[Hartree-Fock] Mg2AgInSe4 (magnesium silver indium selenide) [Cm]: volume per atom = 29.3 Å^3/atom
[PET-OMat-S (machine-learned potential)] CsCl [P63/mmc]: volume per atom = 44.3 Å^3/atom [measured: CsCl (Pm-3m): volume 35.04 Å³/atom (diffraction)]
[PBE0] RbNaMg2As2 [P4mm]: volume per atom = 27.1 Å^3/atom
[TM] PrYO2 (praseodymium yttrium oxide) [R-3m]: volume per atom = 19.7 Å^3/atom
[PBEsol] Cd2Hg2S3Se [C2]: volume per atom = 25.8 Å^3/atom
[WC] CsInW2O8 [P-3m1], -1% biaxial strain in the (10-10) plane: volume per atom = 20.2 Å^3/atom
[HSE06] TlCdRhCl6 [P312], +1% biaxial strain in the (10-10) plane: volume per atom = 29.6 Å^3/atom
[GAM] SrPdAs (strontium palladium arsenide) [P6_3/mmc]: volume per atom = 25.3 Å^3/atom
[optPBE-vdW] Hf2Ti3Mn intermetallic [R-3m]: volume per atom = 17.5 Å^3/atom
[r2SCAN] In3GaSb4 [R3m]: volume per atom = 33.6 Å^3/atom
[HSE06] TiMo2Nb3C3 (titanium molybdenum niobium carbide) [R3]: volume per atom = 13.1 Å^3/atom
[LDA] AlAs3B2InP [Cm]: volume per atom = 18.1 Å^3/atom